DFT results

Task: estimate the PBEsol result for VNbO4 [P-4m2] (remark: doubtful).
Answer: largest single-site spin moment (m_max) 1.376 Bohr magnetons

Q: What does SCAN give for Ba2ScTaO6 [P4/mmm] (P4/mmm chemical order, 67% hetero-pairs) (remark: doubtful: it includes the strain energy of another functional's geometry)?
A: The formation enthalpy is -3.5 eV atom⁻¹.

Task: estimate the SevenNet-l3i5 (machine-learned potential) result for Mg2AlGa3O8 [R-3m] (remark: without LO-TO splitting).
Answer: highest Γ-point phonon frequency 662 1/cm

Task: estimate the PBE result for titanium aluminide [P-6m2].
Answer: unit-cell parameter a 2.882 Å, unit-cell parameter c 4.644 Å, volumetric mass density 3.720 g/cm3, average distance from each atom to its closest neighbor 2.857 Å and minimum pair distance r_min around Al sites 2.857 Å
Experimentally, TiAl (γ, L1_0, P4/mmm) has a density of 3.837 g/cm³.

Q: What does LDA give for rock-salt manganese sulfide [Fm-3m] (constrained to the CdS lattice)?
A: The D(E) averaged from about 0.2 eV below to about 0.2 eV above E_F is 0.239 states/eV per atom, the average electron speed at the Fermi level is 3.306 10⁵ m/s, the near-E_F spin polarization is 25.78 % and the largest single-site spin moment (m_max) is 4.812 Bohr magnetons.
When unstrained MnS (α, Fm-3m) is measured, the ordered moment is 5 μB (for Mn, low temperature, neutron diffraction).

Task: estimate the PBE result for IrRhCo2 [R-3m].
Answer: D(E) averaged from about 0.2 eV below to about 0.2 eV above E_F 1.387 states/eV per atom, average electron speed at the Fermi level 3.587 10⁵ m/s, near-E_F spin polarization -17.30 % and largest single-site spin moment (m_max) 1.734 Bohr magnetons

Task: estimate the rev-vdW-DF2 result for SbBN2 [P-6m2].
Answer: formation enthalpy 1.7 eV atom⁻¹

Task: estimate the HSE06@PBE result for ilmenite cadmium metastannate.
Answer: calculated smallest direct gap 2.749 eV
In the lab, it shows a band gap of 3.07 eV (ilmenite).

Q: What does PET-OMAD-S (machine-learned potential) give for WC-type niobium nitride (external pressure of 5 GPa)?
A: The lowest q = 0 optical phonon frequency ν_opt (minus sign if imaginary) is 520.8 1/cm.

Task: estimate the r²SCAN result for Sc3W3Bi2 [Amm2] (external pressure of 2 GPa).
Answer: D(E) averaged from about 0.2 eV below to about 0.2 eV above E_F 0.861 states/eV per atom

Task: estimate the LDA result for PbSiS4 [P-4m2].
Answer: modulus of rigidity (Hill average) 15.83 GPa, Hill-averaged Young's modulus 41.51 GPa, elastic modulus C11 121.3 GPa, elastic modulus C12 7.96 GPa and elastic modulus C13 22.36 GPa

Task: estimate the LDA result for CoNi3SiPb3 [Pm] (remark: doubtful: it includes the strain energy of another functional's geometry).
Answer: formation enthalpy 0.1 eV atom⁻¹

Q: What does r²SCAN give for cubic strontium titanate (biaxial ε_∥ = -4.5%, (111) plane)?
A: The electron band mass is 0.55 m_0.
In the lab, SrTiO3 (Pm-3m) shows an electron mass of 1.3 m_e (density-of-states, degenerate n-type, Schottky barrier tunnelling).

Task: estimate the r²SCAN result for cubic Ag2O [Pn-3m].
Answer: cell volume per atom 18 Å^3/atom
Experimentally, it has a volume of 17.98 Å³/atom (diffraction).

Q: What does SCAN give for HfZrNi2Sn2 [R3m] ([0001] axis strained uniaxially by +2%)?
A: The direction-averaged hole mass m_h (harmonic mean) is 0.515 m_0, the strain energy per atom is 4.434 meV atom⁻¹ and the uniaxial stress (tension positive) is 3.837 GPa.

Q: What does MACE-MPA-0 (machine-learned potential) give for Nb3N2O3 [Cmc21] (remark: doubtful: it relaxed to a cell whose proportions differ from the given one's by over 8%; without LO-TO splitting)?
A: The highest Γ-point phonon frequency is 615 1/cm.

Task: estimate the PBEsol result for Pb6O [P-31c] (ε_biax = -3% in the (0001) plane, all other strains zero).
Answer: calculated bandgap 0.0 eV

Q: What does optB86b-vdW give for a 2D form of germanium selenide (+4.8% uniaxial strain along the shortest lattice vector)?
A: The lowest q = 0 optical phonon frequency ν_opt (minus sign if imaginary) is -42.22 1/cm.

Q: What does PET-OMat-S (machine-learned potential) give for HfTaNbZrO8 [Cmm2]?
A: The modulus of rigidity (Hill average) is 77.57 GPa, the Hill-averaged Young's modulus is 206.5 GPa, the ν_VRH is 0.331, the isotropic aggregate V_P is 6.455 km s⁻¹, the transverse wave speed c_T in a polycrystalline solid is 3.246 km s⁻¹ and the θ_D from elastic constants is 465.5 K.

Q: What does PET-OMAD-S (machine-learned potential) give for Al4HfZrC5 [R3m] (external pressure of 6 GPa)?
A: The cell volume per atom is 11 Å^3/atom.

Q: What does rSCAN give for Co2NiIn [I4/mmm]?
A: The magnetization M is 1.0 Bohr magnetons per atom.

Task: estimate the r²SCAN result for LaCu2InO4 [C2/m].
Answer: lowest q = 0 optical phonon frequency ν_opt (minus sign if imaginary) 70.52 1/cm

Task: estimate the PBE result for rock-salt magnesium oxide (ε_biax = -2.4% in the (001) plane, all other strains zero).
Answer: lowest q = 0 optical phonon frequency ν_opt (minus sign if imaginary) 361.0 1/cm, mean electronic dielectric constant ε_∞ 3.103, direction-averaged n(0) 1.762 and double refraction (n_e − n_o) 0.017
Experiment gives unstrained MgO (Fm-3m) an electronic permittivity of 2.95 (square of refractive index) and a refractive index of 1.71 (infrared, 1-5 um).

Task: estimate the PBE result for TaNbAsP [Imm2] (external pressure of 7.5 GPa).
Answer: cell volume per atom 16 Å^3/atom

Task: estimate the PBE result for a 2D form of CdSnBr6.
Answer: calculated smallest direct gap 2.043 eV

Q: What does PBE+D2 give for nickel phosphorus trisulfide [C2/m]?
A: The largest single-site spin moment (m_max) is 1.106 Bohr magnetons.
In the lab, it shows an ordered moment of 1.05 μB (monoclinic layered honeycomb, for Ni, quoted from earlier experiment).

Task: estimate the PBE+D3(BJ) result for ZrPtSe4 [P2/m].
Answer: average nearest-neighbor distance at the 6-coordinate Zr site 2.680 Å

Q: What does PBEsol give for Pb6SeTe5 [C2/m] (-1.2% biaxial strain in the (100) plane)?
A: The calculated bandgap is 0.5 eV.

Q: What does rVV10 give for ScAlBN3 [P-3m1]?
A: The volumetric mass density is 2.568 g/cm3, the average distance from each atom to its closest neighbor is 1.806 Å, the unit-cell parameter a is 3.035 Å, the unit-cell parameter c is 20.22 Å and the average nearest-neighbor distance at the 3-coordinate Sc site is 1.912 Å.

Q: What does WC give for RhAl3 [Pm-3m]?
A: The calculated bandgap is 0.0 eV.

Task: estimate the WC result for Cd2AsCl [R3m] (ε_biax = +2.4% in the (0001) plane, all other strains zero) (remark: without LO-TO splitting).
Answer: highest Γ-point phonon frequency 208 1/cm

Task: estimate the PBEsol result for zinc indate [I4/mmm].
Answer: cell volume per atom 12 Å^3/atom